Simulation summary

As measured, K2O (Fm-3m) has a static permittivity of 16 (at 450 MHz). With PBEsol, we obtain for antifluorite K2O in Fm-3m, no. 225 a static εr of 8.7.

In experiments on AgCl (Fm-3m), the static permittivity is 12.3 (at 2 MHz). Calculations on rock-salt AgCl in Fm-3m (started as P21/m) with PBEsol yield a static εr of 12.2.

With PBE, we obtain for K2ClBr in P4/mmm a static εr of 6.1.

With PBEsol, we obtain for Ba2O6SnTi in Fm-3m, no. 225 (+2.4% biaxial strain in the (001) plane, other dimensions held) a static εr of 50.1.

With PBEsol, we obtain for CuLaOSe in P4/nmm, no. 129 (+2% uniaxial strain along [100], other dimensions held) a static εr of 21.8.

When unstrained SZn (cubic, F-43m) is measured, the static permittivity is 8.32. Calculations on 2H-SZn (-1.2% biaxial strain in the (11-20) plane) with PBE yield a static εr of 9.1.

Experimentally, unstrained AlN (2H, P63mc) has a static permittivity of 8.5. Calculations on w-AlN (+2% biaxial strain in the (0001) plane, other dimensions held) with PBE yield a static εr of 9.3.

Experiment gives Zr0.5Ti0.5O2 (alpha-PbO2 type, Pbcn) a static permittivity of 42.4 (ceramic, at 8.3 GHz). With PBE, we obtain for ordered Zr0.5Ti0.5O2 in P21212, no. 18 (remark: doubtful) a static εr of 110.6.

As measured, CaS (Fm-3m) has a static permittivity of 9.3. With PBEsol, we obtain for B1 CaS a static εr of 11.6.

With PBEsol, we obtain for Ba2O6SnZr in P4/mmm, no. 123 (+1.2% biaxial strain in the (110) plane) a static εr of 34.3.

Calculations on N8PbSi5 in R-3m, no. 166 with r2SCAN yield a static εr of 15.7.

With PBE, we obtain for matlockite-type SrFBr in P4/nmm (-1% uniaxial strain along [110]) a static εr of 9.7.

As measured, unstrained Al2O3 (corundum, R-3c) has a static permittivity of 10 (microwave ceramic). With PBE+D3(BJ), we obtain for Al2O3 in R-3 (+1% uniaxial strain along [0001]) a static εr of 9.7.

In experiments on AlP (zincblende, F-43m) at ambient pressure, the static permittivity is 9.8 (298 K). Calculations on wurtzite AlP (at 2 GPa) with PBEsol yield a static εr of 10.5.

Experimentally, unstrained HfS2 (CdI2 type, P-3m1) has a static permittivity of 23.1 (in the basal plane, 298 K, from oscillator fit to reflectance, infrared reflectance). Calculations on 1T-HfS2 in P-3m1, no. 164 (-1.2% biaxial strain in the (0001) plane) with PBE+D3(BJ) yield a static εr of 30.7.

Calculations on ordered Ge0.5Si0.5O2 in Cmmm, no. 65 with PBEsol yield a static εr of 12.5.

With PBEsol, we obtain for ordered Sn0.5Si0.5O2 in Cmmm, no. 65 (+4.5% shear strain between [001] and [010]) a static εr of 13.1.

Calculations on Al2GaInO6 in R3, no. 146 with PBE yield a static εr of 14.0.

With PBEsol, we obtain for BaSe3 in P-421m, no. 113 (remark: doubtful) a static εr of 16.6.

Calculations on half-Heusler BiCoZr (-0.5% uniaxial strain along [001]) with PBEsol yield a static εr of 29.1.

Measurements on PbSc0.5Ta0.5O3 (alloy) find a static permittivity of 2000 (ceramic, 313 K, at 1 kHz, under 4 V/um bias). Calculations on Pb2ScTaO6 in Amm2 with PBEsol yield a static εr of 52.4.

As measured, ClFSr (P4/nmm) has a static permittivity of 7 (along c). Calculations on matlockite-type ClFSr in P4/nmm, no. 129 with PBE yield a static εr of 10.0.

With PBE, we obtain for C2HfSi in R3m, no. 160 (+1.5% uniaxial strain along [1-100]) a static εr of 16.6.

With PBEsol, we obtain for Al3O8ScZn2 in R-3m, no. 166 a static εr of 10.8.